r²SCAN+rVV10 predicts that HfO2 [Pca21] has a calculated energy gap of 4.94 eV. When HfO2 (phase not stated) is measured, the band gap is 6.0 eV (gate oxide).
r2SCAN meta-GGA predicts that spinel CdGa2O4 [Fd-3m] has a formation energy of -1.85 eV atom⁻¹. As measured, CdGa2O4 (Fd-3m) has a formation enthalpy of -324.1 kcal/mol (298 K).
r²SCAN+rVV10 predicts that the (110) surface of InPdMg [#216] has a specific surface energy of 1.08 J/m2.
DFT (PBEsol) gives AlCo₂Si₂ [#164] a net magnetic moment μ of 0.00 Bohr magnetons per atom.
r2SCAN meta-GGA gives Zr₃Pr₂O₈Cl₂ [#60] a volume of 16.5 Å3/atom.
r²SCAN+rVV10 predicts that GaZn₃Y [#107] has a rigidity modulus of 51 GPa and a Young's modulus (Y) of 128 GPa.
r²SCAN+rVV10 gives Ho5Sb4Se [I4/m] a volume of 27.7 Å3/atom.
r²SCAN+U with independent particles and HSE06's gap, where absorption reaches 1 per μm predicts that YCrB₂O₆ [#148] (gap: HSE06, wavelength: 589, thickness: 500) (remark: by direct transitions alone, 0.30 eV above the indirect gap) has an absorption onset (α = 1 μm⁻¹) of 5.14 eV.
evGW0 predicts that ZnSc2Se4 [Fd-3m] has a calculated energy gap of 1.74 eV. In experiments on it, the band gap is 1.33 eV (powder, band-to-band photoluminescence peak).
r2SCAN meta-GGA gives the (112) surface of NiNb₂Si₂ [#12] (ISPIN = 1) a specific surface energy of 2.34 J/m2.
r2SCAN meta-GGA gives Ta3W [Immm] a formation energy of -0.06 eV atom⁻¹.
DD-RSH-CAM, as a correction to r²SCAN gives the (100) surface of Mg₃Te₂Se [#36] an IP (DD-RSH-CAM, most stable surface) of 7.00 eV and an electron affinity χ calculated with DD-RSH-CAM of 2.95 eV.
r²SCAN+rVV10 predicts that the (0001) surface of ZrHf₂N₂ [#166] has a specific surface energy of 2.83 J/m2.
r²SCANh predicts that Zn₂₆PbS₂₇ [#216] has a density ρ of 4.25 g cm⁻³ and a decomposition energy ΔEd (compound minus competing phases) of 32 meV/atom.
HSE06 hybrid DFT predicts that Ti₄Sr₃BaO₁₂ [#38] has a calculated energy gap of 3.58 eV. When Ba0.25Sr0.75TiO3 (alloy, Pm-3m) is measured, the band gap is 3.4 eV (film, UV-vis spectrophotometry).
r2SCAN meta-GGA gives the (310) surface of SnSc₄O [#15] a specific surface energy of 1.32 J/m2.